- zinc-blende indium phosphide, ε<sub>biax</sub> = +1.5% in the (111) plane: Vashishta (force field) average volume per atom 25.7 A^3/atom; vs experiment: unstrained InP (F-43m): volume 25.03 Å³/atom (diffraction)
- ilmenite-type magnesium metagermanate, at a pressure of 4 GPa: BLYP average electron effective mass 0.35 mₑ
- CdPbSnSe<sub>3</sub> (space group P3m1): BLYP average volume per atom 29.4 A^3/atom
- calcium chloride (space group Fm-3m): RPBE calculated smallest direct gap 5.078 eV; vs experiment: CaCl2 (Pnnm): band gap 10.5 eV (single crystal, XPS and quantum yield)
- magnesium metasilicate (space group R-3c): MACE-MPA-0+D3(BJ) (machine-learned potential) lowest q = 0 optical phonon frequency ν<sub>opt</sub> (minus sign if imaginary) 133.5 1/cm
- LuCuS<sub>2</sub> (space group P3m1): PET-OMAD-S (machine-learned potential) VRH shear modulus G 19.70 GPa, VRH Young's modulus 54.51 GPa, C<sub>11</sub> 118.2 GPa, C<sub>12</sub> 54.64 GPa, C<sub>13</sub> 56.63 GPa, C<sub>33</sub> 132.6 GPa
- B1 zirconium nitride: DFT-r2SCAN E<sub>f</sub> -1.94 eV per atom; vs experiment: formation enthalpy -365.3 kJ/mol (298.15 K)
- rhombohedral aluminum carbide: DFT-PBEsol C<sub>33</sub> 370.0 GPa, C<sub>44</sub> 105.2 GPa, polycrystalline Poisson's ratio ν (Hill average) 0.220, aggregate compressional wave velocity V<sub>P</sub> 10.33 km s⁻¹, transverse elastic wave velocity in the polycrystal 6.195 km s⁻¹, Debye temperature from elastic constants 904.6 K
- LuRu (space group Pm-3m): vdW-DF electronic density of states near the Fermi level (within about 0.4 eV) 0.932 states/eV per atom
- CaZn<sub>2</sub>As<sub>2</sub> (space group P-3m1): DFT-PBEsol calculated E<sub>gap</sub> 0.45 eV
- ordered HgSe<sub>0.25</sub>Te<sub>0.75</sub> (space group P-4m2): PET-OMAD-S (machine-learned potential) average volume per atom 33.1 A^3/atom
- CuAu-ordered Ga2PAs (space group P-4m2), +0.75% biaxial strain in the (001) plane: PBE0@PBE calculated E<sub>gap</sub> 2.47 eV; vs experiment: unstrained Ga2PAs (alloy, F-43m): band gap 2.0 eV (300 K)